Computed values

Task: estimate the DFT (PBEsol) result for the Sn2Ge3Se2Te3(11-20) surface (space group R3m) (4.2 Å film).
Answer: electron affinity χ 3.9 eV

Task: estimate the HISS result for a (100) slab of lead cadmium zinc selenide PbCdZn2Se4 (space group I-4) (12.2 Å film) (remark: doubtful: the cells may differ in a second way, such as a distortion that only some of them made, so their differences needn't come from the stated change).
Answer: electron affinity χ 4.2 eV

Q: What does HSEsol give for the (010) surface of Cd3O2S (space group Cc) (17.0 Å film)?
A: The electron affinity χ is 5.2 eV.

Task: estimate the r2SCAN+D4 result for a (100) slab of magnesium actinium oxide MgAc2O4 (space group I4/mmm) (5.9 Å film).
Answer: electron affinity χ 1.7 eV

Q: What does DFT (PBEsol) give for the hafnium germanate(010) surface (space group Cmmm) (6.6 Å film)?
A: The electron affinity χ is 5.5 eV.

Task: estimate the DFT (LDA) result for the Pb2Sn2SeTe3(100) surface (space group C2/m) (14.5 Å film).
Answer: electron affinity χ 4.3 eV

Q: What does HSE03 give for a nanosheet of zirconium(IV) selenide (space group P-6m2) (5 layers)?
A: The electron affinity χ is 5.5 eV.
In the lab, ZrSe2 (P-3m1) shows an electron affinity of 5.02 eV ((001) face, photoemission threshold minus known band gap).

Q: What does DFT (LDA) give for the IrAsTe(010) surface (space group P21/c) (12.3 Å film)?
A: The electron affinity χ is 4.9 eV.

Q: What does mTASK give for the imiterite Ag2HgS2(010) surface (15.7 Å film)?
A: The electron affinity χ is 3.7 eV.

Task: estimate the TASK result for a (10-10) slab of cesium calcium cadmium iodide Cs2CaCdI6 (space group P-3m1) (21.4 Å film).
Answer: electron affinity χ 2.1 eV

Task: estimate the DFT (r2SCAN) result for the (010) surface of K2TlBr3 (space group Immm) (9.8 Å film).
Answer: electron affinity χ 1.6 eV

Task: estimate the DFT (PBEsol) result for a (100) slab of magnesium zinc sulfide Mg2Zn3S5 (space group Imm2) (7.7 Å film).
Answer: electron affinity χ 3.4 eV

Task: estimate the HSE12s result for the RbNa2SbO4(100) surface (space group I-42m) (11.9 Å film).
Answer: electron affinity χ 3.2 eV

Task: estimate the DFT (PBEsol) result for a (001) slab of scheelite-type potassium tetraoxotechnetate(VII) (space group I41/a) (6.3 Å film).
Answer: electron affinity χ 4.1 eV

Q: What does sX-LDA give for the Sr2Au2PAs(11-20) surface (space group P-6m2) (11.0 Å film)?
A: The electron affinity χ is 3.8 eV.

Q: What does hybrid DFT (HSE06) give for a nanosheet of hafnium tin platinum sulfide HfSnPtS6 (space group P312) (4 layers)?
A: The electron affinity χ is 4.8 eV.

Q: What does HSE06+D3 give for a nanosheet of indium(II) sulfide (space group R-3m) (4 layers)?
A: The electron affinity χ is 4.5 eV.

Task: estimate the DFT (r2SCAN) result for the InAl2BAs4(11-20) surface (space group R3m) (5.9 Å film).
Answer: electron affinity χ 4.5 eV

Q: What does HSE12 give for a sheet of CaTlI3?
A: The electron affinity χ is 2.3 eV.

Q: What does DFT (r2SCAN) give for a (010) slab of sodium lithium telluride NaLiTe (space group Pnma) (9.1 Å film)?
A: The electron affinity χ is 2.1 eV.

Task: estimate the r2SCAN+rVV10 result for the (100) surface of Sr2FeReO6 (space group I4/m) (8.3 Å film) (remark: doubtful).
Answer: electron affinity χ 3.9 eV

Task: estimate the vdW-DF-cx result for a (11-20) slab of magnesium copper selenide MgCu2Se2 (space group R-3m) (11.7 Å film).
Answer: electron affinity χ 4.5 eV

Task: estimate the DFT (r2SCAN) result for the zinc tungsten oxide(001) surface (space group P21/c) (5.1 Å film).
Answer: electron affinity χ 4.4 eV

Q: What does DFT (PBEsol) give for the lead disulfide(001) surface (space group Pa-3) (10.3 Å film)?
A: The electron affinity χ is 3.3 eV.